LaScSe2 (R-3m), (11-20) surface, 4.0 Å thin film | r2SCAN | work function 2.67 eV
Y3Ni2Si2 (Immm), (010) surface, 8.1 Å film | r2SCAN | surface energy 1.56 J/m2
Sr3Cu3Zn8 (Immm), Al substituting for Zn (4-fold site), 6.25% Al | HSE06 | density of states within about 0.4 eV of the Fermi level 0.370 states/eV per atom
Ti2TaMoC3 (P-1) | PET-MAD-S 1.6 (machine-learned potential) | shear modulus (Hill average) 111.3 GPa | Young's modulus (Hill average) 280.0 GPa | highest zone-centre vibration of the computed cell 673.4 cm⁻¹ | energy of mixing from Ti2Ta2C3 and Ti2Mo2C3 in the C2/m structure 3.360 meV/atom | Poisson's ratio (Hill average) 0.258 | longitudinal speed of sound in a polycrystal 6.447 km/s
HfPdNi (I4mm), (110) surface, 9.3 Å thin film | LDA (remark: doubtful: it includes the strain energy of another functional's geometry) | surface energy 1.88 J/m2
ZnMoO$_{4}$, substitutional B on the Zn site in a sheet, sublattice concentration 1/6 | PBEsol (remark: doubtful: the cell isn't fully relaxed) | electron affinity 4.90 eV
Cs2NiBr5 (I4mm), (100) surface, 7.5 Å thin film | r2SCAN+rVV10 | largest spin moment on one atom 0.897 μB
NaHF2 (sodium bifluoride) (Pnnm), (001) surface, 8.6 Å thin film | BLYP (remark: doubtful: it includes the strain energy of another functional's geometry) | surface energy 0.26 J/m2
Ti5Co3 (P4/mmm), substitutional tungsten on the titanium site (W_Ti) (site 1 of 3), on 1 of 20 sublattice sites | PBEsol | density of states within about 0.4 eV of the Fermi level 1.053 states/eV per atom | spin polarisation near the Fermi level 1.65 % | largest spin moment on one atom 0.460 μB
Y2Cu3Ga2 (C2/m) | LDA | formation energy -0.43 eV/atom
ZrPt2S2Se4 (Cm), substitutional antimony on the sulfur site (Sb_S) (next to 1 Pt and 2 Zr), 8.33% Sb doping | r2SCAN+D3(BJ) | net spin moment of the cell 1 μB | largest spin moment on one atom 0.276 μB
NbRuNiAl (F-43m) | BLYP (remark: doubtful: it includes the strain energy of another functional's geometry) | formation energy -0.44 eV/atom
Ta3Nb3Pt2 (R32), neutral platinum antisite on the niobium site (Pt_Nb), 32-atom simulation cell, with respect to the elemental phases | OFR2 (remark: doubtful: it includes the strain energy of another functional's geometry) | formation energy -0.46 eV
Sc2InN3 (C2/c) | LDA | calculated widest gap near the Fermi level 1.248 eV | calculated gap between filled and empty levels 1.248 eV
CuNi5Te8 (I-4m2), neutral vacancy on the nickel sublattice (V_Ni) (4-fold site), 28 atoms per supercell | PBEsol | density of states within about 0.4 eV of the Fermi level 0.602 states/eV per atom
MgSc2Co (P4/mmm), substitutional hafnium on the scandium site (Hf_Sc), on 1 of 16 sublattice sites | PBEsol | substitution energy 0.33 eV
In2Al2NP3 (P3m1), (11-20) surface, 7.7 Å thin film | r2SCAN | ionization energy 5.62 eV
Si3GeS4Se4 (P1) | rev-vdW-DF2 | volume 25.2 Å³/atom
ZnIn2S4 (P63mc) | vdW-DF-C09 | calculated widest gap near the Fermi level 0.294 eV | calculated gap between filled and empty levels 0.294 eV; vs measured: band gap 2.29 eV (hexagonal layered, powder, UV-Vis diffuse reflectance)
Ti6PtTe2 (P-62m), (10-10) surface, 18.7 Å thin film | r2SCAN+SOC | work function 3.77 eV
Cu8TeSe3S4 (P1) | PBEsol | density of states within about 0.4 eV of the Fermi level 0.229 states/eV per atom | energy of mixing from Cu2TeS and Cu2SeS in the Cmc21 structure 0.730 meV/atom
HfNb2TiO8 (Cmm2), substitutional palladium on the titanium site (Pd_Ti), on 1 of 4 sublattice sites | HSE06 | density of states within about 0.4 eV of the Fermi level 0.055 states/eV per atom | spin polarisation near the Fermi level 83.99 % | net spin moment of the cell 4 μB | largest spin moment on one atom 0.776 μB
Tl4CdHgSi2Te8 (P-42m) | HSE06 | calculated band gap 1.22 eV
Th3N4 (thorium(IV) nitride) (R-3m) | DD-PBE0 | calculated widest gap near the Fermi level 2.274 eV | calculated gap between filled and empty levels 2.274 eV; vs measured: band gap 1.7 eV
Sc3Ir3Ge2Si (P31m) | HSE03+SOC | density of states within about 0.4 eV of the Fermi level 0.257 states/eV per atom
TiNb2Ge2 (P4/mbm) | r2SCAN | volume 16.4 Å³/atom
PtNi5Al6 (Cmmm), (010) surface, 18.5 Å thin film | r2SCAN+rVV10 | density of states within about 0.2 eV of the Fermi level 0.425 states/eV per atom
TaVB4 (P6/mmm), (11-20) surface, 6.1 Å thin film | PBEsol | density of states within about 0.2 eV of the Fermi level 0.275 states/eV per atom
AuCu6Sn5 (Pm), neutral tin antisite on the copper site (Sn_Cu) (next to 1 Au, 2 Cu and 5 Sn), 24-atom simulation cell, with respect to the elemental phases | MACE-MPA-0 (machine-learned potential) | formation energy 0.42 eV
Nb2W2MoC5 (P3m1), neutral tungsten antisite on the molybdenum site (W_Mo), 40 atoms per supercell | v2-sregTM | density of states within about 0.4 eV of the Fermi level 0.430 states/eV per atom
Mn2AuC (R-3m), (11-20) surface, 4.3 Å thin film | HSE03 | net magnetic moment 1.76 μB/atom
Zn3Mo2O9 (P21/m), substitutional rhenium on the zinc site (Re_Zn) (site 3 of 3), on 1 of 6 sublattice sites | MVS | net spin moment of the cell 0.998 μB | largest spin moment on one atom 0.940 μB